DFT results

- CoCuAl (Imma), at 12 GPa: GGA-PBEsol atomic volume 11.4 Å³/atom
- Sr2LaNbO6 (No. 25), under biaxial strain of +3% in the (001) plane, other dimensions fixed: GGA-PBEsol electron effective mass 0.56 mₑ
- ordered In0.25Al0.75As0.25Sb0.75 (No. 8): HSE06@PBE calculated energy gap 0.91 eV
- ordered GaSb0.25As0.5P0.25 (No. 111): GGA-PBEsol atomic volume 23.4 Å³/atom
- MnSe (Fm-3m), on the lattice of MnS: PBE+U density of states N(E) averaged over approximately EF ± 0.2 eV 0.246 states/eV per atom, Fermi-surface average of vF 5.926 10⁵ m/s, spin polarization near EF 34.72 %, maximum atom-resolved spin moment 4.328 μ_B
- cubic germanium(II) selenide: r2SCAN+SOC atomic volume 22.2 Å³/atom [experiment: GeSe (Pnma): volume = 22.57 Å³/atom (diffraction)]
- L10 iron platinum (No. 123): EAM (force field) (remark: without LO-TO splitting) top zone-centre optical mode 232 cm⁻¹
- MgS (P63mc): GGA-PBE a 4.036 Å, lattice constant c 13.07 Å, ρ_calc 2.030 g cm⁻³, average nearest-neighbor distance ⟨dNN⟩ 2.463 Å [experiment: MgS (cubic, Fm-3m): density = 2.68 g/cm³ (298 K)]
- titanium orthosilicate (No. 3): GGA-PBEsol (remark: doubtful) hole effective mass (harmonic mean over directions) 2.198 mₑ
- AlB6N4As3 (No. 8): GGA-PBEsol heat of formation -0.35 eV per atom
- K4HgP2 (No. 166): DFT-LDA electron effective mass 0.28 mₑ
- ordered In0.2Ga0.8As0.2Sb0.8 (No. 160), (11-20) biaxial strain, ε = +0.5%: GGA-PBE atomic volume 30.2 Å³/atom
- RbCdSb (No. 129), in the KCdSb lattice: GGA-PBEsol incompressibility 33 GPa
- Cu6AuSn (No. 123): SevenNet-l3i5 (machine-learned potential) atomic volume 13.9 Å³/atom
- TlSbO3 (No. 148): GGA-PBEsol hole effective mass (harmonic mean over directions) 2.212 mₑ
- Tl3ClBr2 (No. 187): rSCAN electron effective mass 0.30 mₑ
- HfSi3O8 (No. 42): r2SCAN meta-GGA ρ_calc 2.670 g cm⁻³, average nearest-neighbor distance ⟨dNN⟩ 1.635 Å, a 5.444 Å, cell parameter along the b axis 12.90 Å, lattice constant c 13.84 Å, average distance from the Hf site to its 4 nearest neighbors 1.919 Å
- ordered Sc0.125Ga0.5Al0.375N (No. 6), ε_[100] = -1%, uniaxial: r2SCAN meta-GGA electron effective mass 0.26 mₑ
- ordered AgTa0.5Nb0.5O3 (No. 148): MACE-MPA-0+D3(BJ) (machine-learned potential) C44 63.56 GPa, Poisson's ratio (Voigt–Reuss–Hill average) 0.330, isotropic aggregate VP 5.870 km/s, vt (polycrystal) 2.954 km/s, elastic-constant Debye temperature TD 427.2 K
- yttrium(III) phosphide (No. 216): HSE06 hybrid DFT calculated energy gap 2.37 eV [experiment: YP (Fm-3m): band gap = 1.0 eV]
- EuY2ReC7 (Cmcm): PBE+U a 3.799 Å, cell parameter along the b axis 18.88 Å, lattice constant c 8.020 Å
- Ag6AlBi (No. 25), ε_[010] = +1.5%, uniaxial: r2SCAN meta-GGA density of states N(E) averaged over approximately EF ± 0.2 eV 0.272 states/eV per atom
- Ge3HfNb2O9 (No. 99): GGA-PBE calculated energy gap 0.00 eV
- alpha-tungstic oxide (No. 129): MACE-MPA-0 (machine-learned potential) atomic volume 14.5 Å³/atom [experiment: volume = 13.83 Å³/atom (diffraction)]
- Ti4MoN5 (R-3m): PET-OMat-S (machine-learned potential) (remark: without LO-TO splitting) top zone-centre optical mode 562 cm⁻¹
- Bi2LuAlO6 (No. 123): MACE-MPA-0 (machine-learned potential) heat of formation -2.10 eV per atom
- InAl2N3 (No. 119): GGA-PBEsol ρ_calc 4.872 g cm⁻³, average nearest-neighbor distance ⟨dNN⟩ 1.947 Å, a 3.233 Å, lattice constant c 13.74 Å, average distance from the In site to its 4 nearest neighbors 2.131 Å
- Li2PdIn (No. 216): GGA-PBE density of states N(E) averaged over approximately EF ± 0.2 eV 0.369 states/eV per atom, Fermi-surface average of vF 8.887 10⁵ m/s
- delafossite silver aluminium oxide (No. 166), ε_[0001] = -2.4%, uniaxial: PET-OMat-S (machine-learned potential) lowest zone-centre optic mode frequency (negative when imaginary) 101.0 cm⁻¹
- FePtCo6 (No. 123): GGA-PBE total magnetic moment per atom 1.64 μB/atom
- CdHgZnTe3 (No. 156): Stillinger-Weber (force field) atomic volume 31.9 Å³/atom
- CuGaW2O8 (No. 3): r2SCAN+D3(BJ) atomic volume 10.6 Å³/atom